Calculated properties

Task: estimate the r2SCAN meta-GGA result for wurtzite boron nitride (at 2.5 GPa).
Answer: volume 5.9 Å³ per atom
Measurements on BN (F-43m) at ambient pressure find a volume of 5.91 Å³/atom (diffraction).

Q: What does PET-OMAD-S (machine-learned potential) give for tetragonal Ga2AlP3 [I-4m2, No. 119]?
A: The volume is 20.2 Å³ per atom.

Task: estimate the DFT (PBEsol) result for cubic ordered Sr0.75Ca0.25 [Pm-3m, No. 221].
Answer: volume 48.9 Å³ per atom

Q: What does DFT (PBEsol) give for rocksalt magnesium selenide [Fm-3m, No. 225]?
A: The volume is 20.2 Å³ per atom.

Task: estimate the EAM (force field) result for Al [Fm-3m] (at 15 GPa).
Answer: volume 14.4 Å³ per atom
Experimentally, Al (Fm-3m) at ambient pressure has a volume of 16.60 Å³/atom (diffraction).

Q: What does DFT (PBEsol) give for tetragonal HfZr2C3 [I4/mmm, No. 139]?
A: The volume is 12.6 Å³ per atom.

Task: estimate the PET-OMat-S (machine-learned potential) result for alpha-thallium (at 1 GPa).
Answer: volume 30.4 Å³ per atom
When Tl (P63/mmc) at ambient pressure is measured, the volume is 28.04 Å³/atom (5 K, diffraction).

Task: estimate the DFT (PBE) result for cubic Sr4S3O [Pm-3m, No. 221].
Answer: volume 25.8 Å³ per atom

Task: estimate the r2SCAN meta-GGA result for rocksalt titanium carbide.
Answer: volume 10.1 Å³ per atom
In the lab, TiC (Fm-3m) shows a volume of 10.13 Å³/atom (diffraction).

Q: What does r2SCAN meta-GGA give for hcp silver [P63/mmc, No. 194] (at 4.5 GPa)?
A: The volume is 16.6 Å³ per atom.
In experiments on Ag (P63/mmc) at ambient pressure, the volume is 17.81 Å³/atom (diffraction).

Q: What does DFT (PBEsol) give for rhombohedral ordered Mg0.5Zn0.5Se [R-3m, No. 166] (-1% biaxial strain in the (0001) plane)?
A: The volume is 19.0 Å³ per atom.

Q: What does DFT (PBE) give for rock-salt AgCl [Fm-3m]?
A: The volume is 22.0 Å³ per atom.
In the lab, it shows a volume of 21.33 Å³/atom (diffraction).

Q: What does r2SCAN meta-GGA give for cubic perovskite cesium cadmium fluoride (-1% biaxial strain in the (001) plane)?
A: The volume is 17.8 Å³ per atom.

Q: What does CHGNet 0.3.0 (machine-learned potential) give for hexagonal Ti2AlN [P63/mmc, No. 194] (+0.5% biaxial strain in the (0001) plane)?
A: The volume is 13.3 Å³ per atom.

Task: estimate the MACE-MPA-0 (machine-learned potential) result for rutile tin dioxide (-1% biaxial strain in the (001) plane).
Answer: volume 12.4 Å³ per atom
Experiment gives unstrained SnO2 (P42/mnm) a volume of 11.91 Å³/atom (diffraction).

Q: What does DFT (PBE) give for tetragonal magnesium fluoride (at 6 GPa)?
A: The volume is 11.0 Å³ per atom.
As measured, MgF2 (P42/mnm) at ambient pressure has a volume of 10.73 Å³/atom (diffraction).